crystal & space group & system & method & result & measured \\
\hline
orthorhombic yttrium nickelate & - & - & PBEsol+DMFT at 600 K, paramagnetic & m*/m_band (DMFT) 2.83; DMFT Sommerfeld coefficient C_el/T per formula unit 13.4 mJ/(mol K²); largest equal-time local moment ⟨m_z²⟩^(1/2) from dynamical mean-field theory (DMFT) 1.38 Bohr magnetons; largest dynamically screened local magnetic moment along a single axis in the paramagnetic phase (DMFT) 0.65 Bohr magnetons; DMFT-calculated electronic gap of the paramagnet 0.0 eV & - \\
NaLaNb2O7 & I-4m2 & - & r2SCAN & G-modulus 41 GPa; Young's modulus E 107 GPa & - \\
orthorhombic La2CoO4 & Cmce & - & spin-polarised G0W0@HSE06 & energy of the lowest unoccupied d state relative to the CBM (G0W0 on HSE06) 0.37 eV & - \\
WRu7 & P-6m2 & - & r2SCAN & formation energy from the elements -0.04 eV/atom & - \\
popovite (Cu5O2(AsO4)2) & - & - & r²SCAN, from the elastic constants & polycrystalline longitudinal sound velocity 5.33 km s⁻¹; polycrystalline transverse sound velocity 2.86 km s⁻¹; θ_D from the elastic constants C_ij 403 K & - \\
Ta6Si5 & Ibam & - & r2SCAN & formation energy from the elements -0.52 eV/atom & - \\
Sc3Ni2Si3 & Cmcm & - & r2SCAN & cell volume per atom 15.6 Å³ per atom & volume = 15.80 Å³/atom (diffraction) \\
La2Rh2Sn & P4/mbm & - & r2SCAN & formation energy from the elements -0.84 eV/atom & - \\
TaBeGa & C2/m & - & derived from VASP (r²SCAN) and from the RPA on formation and cohesion (on r²SCAN's orbitals) & shift in formation energy E_f on going from DFT to RPA 0.00 eV/atom & - \\
Ba3Sb2P & P-62m & (10-12) surface & r2SCAN & specific surface energy 0.62 J/m² & - \\
FeAl & P4/mmm & (101) surface & r2SCAN & work function Φ 4.74 eV & - \\
ZrCrSi & Pnma & - & r2SCAN & formation energy from the elements -0.63 eV/atom & - \\